{"formula": "Ca", "sg": "I4/mmm", "xc": "DFT (PBEsol)", "V/N [Å^3/atom]": 40.4, "measured": "Ca (Fm-3m): volume = 43.63 Å³/atom (299 K, diffraction)"}
{"formula": "Au5Mo", "sg": "P-62m", "case": "-1% biaxial strain parallel to (0001)", "xc": "EAM (force field)", "V/N [Å^3/atom]": 17.0}
{"formula": "Bi5InBa2", "sg": "I4mm", "xc": "PET-OMat-S (machine-learned potential)", "V/N [Å^3/atom]": 34.9}
{"formula": "Ga4NiCo2Y", "sg": "R-3m", "case": "uniaxial strain ε = -0.5% along [0001]", "xc": "HSE06 hybrid DFT", "V/N [Å^3/atom]": 14.8}
{"formula": "C28H10F8Te4", "sg": "P21/c", "xc": "r2SCAN+D3(BJ)", "V/N [Å^3/atom]": 12.4}
{"formula": "Ag2Rh4HfSi", "sg": "P4/mmm", "xc": "HSEsol+SOC", "V/N [Å^3/atom]": 14.5}
{"formula": "SiSe2", "sg": "P-3m1", "xc": "r2SCAN+rVV10", "V/N [Å^3/atom]": 21.7, "measured": "SiSe2 (Ibam): volume = 28.25 Å³/atom (diffraction)"}
{"formula": "CrAlCa2F10", "sg": "P-1", "case": "external pressure of 6 GPa", "xc": "DFT (PBEsol)", "V/N [Å^3/atom]": 11.7}
{"formula": "AlSc4YN6", "sg": "P3m1", "xc": "DFT (PBEsol)", "V/N [Å^3/atom]": 11.2}
{"formula": "Ge5Si2", "sg": "R3m", "case": "at 4.5 GPa", "xc": "r2SCAN meta-GGA", "V/N [Å^3/atom]": 20.9}
{"formula": "NbTa2Hf9O3", "sg": "P-3m1", "case": "uniaxial strain ε = -2.25% along [0001]", "xc": "PET-OMat-S (machine-learned potential)", "V/N [Å^3/atom]": 17.4}
{"formula": "Hf2Fe2In", "sg": "P4/mbm", "xc": "r2SCAN meta-GGA", "remark": "doubtful", "V/N [Å^3/atom]": 17.4}
{"formula": "L10 RhV", "case": "external pressure of 12 GPa", "xc": "DFT (PBEsol)", "V/N [Å^3/atom]": 12.6, "measured": "RhV (P4/mmm) at ambient pressure: volume = 13.58 Å³/atom (diffraction)"}
{"formula": "C4H4O2", "sg": "P21", "case": "+2% biaxial strain parallel to (001)", "xc": "rVV10", "V/N [Å^3/atom]": 10.1, "measured": "unstrained C4H4O2 (P21): volume = 10.46 Å³/atom (154 K, diffraction)"}
{"formula": "RuLaNaCsO6", "sg": "F-43m", "xc": "SCAN+rVV10", "V/N [Å^3/atom]": 15.4}
{"formula": "ordered Hf0.75Zr0.25O2", "sg": "P-4m2", "xc": "DFT (PBEsol)", "V/N [Å^3/atom]": 10.9}
{"formula": "Sn3Zr2SSe9", "sg": "P3m1", "case": "+1.5% uniaxial strain along [11-20]", "xc": "PET-MAD-S 1.6+D3(BJ) (machine-learned potential)", "V/N [Å^3/atom]": 25.8}
{"formula": "Cu2BiLaO4", "sg": "P-3m1", "xc": "GAM", "V/N [Å^3/atom]": 18.6}
{"formula": "BaCaY2O8", "sg": "Cm", "xc": "DFT (PBEsol)", "V/N [Å^3/atom]": 14.5}
{"formula": "Pt4TaCa2Si3", "sg": "P-4m2", "xc": "rev-vdW-DF2", "V/N [Å^3/atom]": 18.1}
{"formula": "ordered LaTa0.5Nb0.5O4", "sg": "C2", "xc": "SevenNet-l3i5 (machine-learned potential)", "V/N [Å^3/atom]": 14.2}
{"formula": "Ag3AsO3", "sg": "R3c", "case": "+0.75% biaxial strain in the (0001) plane", "xc": "DFT (PBEsol)", "V/N [Å^3/atom]": 13.9}
{"formula": "chalcopyrite ZnSnAs2", "sg": "I-42d", "case": "+0.75% biaxial strain in the (001) plane", "xc": "HSE06 hybrid DFT", "V/N [Å^3/atom]": 25.7, "measured": "unstrained ZnSnAs2 (I-42d): volume = 25.04 Å³/atom (diffraction)"}
{"formula": "MgHgMn2Te4", "sg": "R3m", "xc": "MACE-MPA-0+D3(BJ) (machine-learned potential)", "remark": "not the ground state", "V/N [Å^3/atom]": 32.9}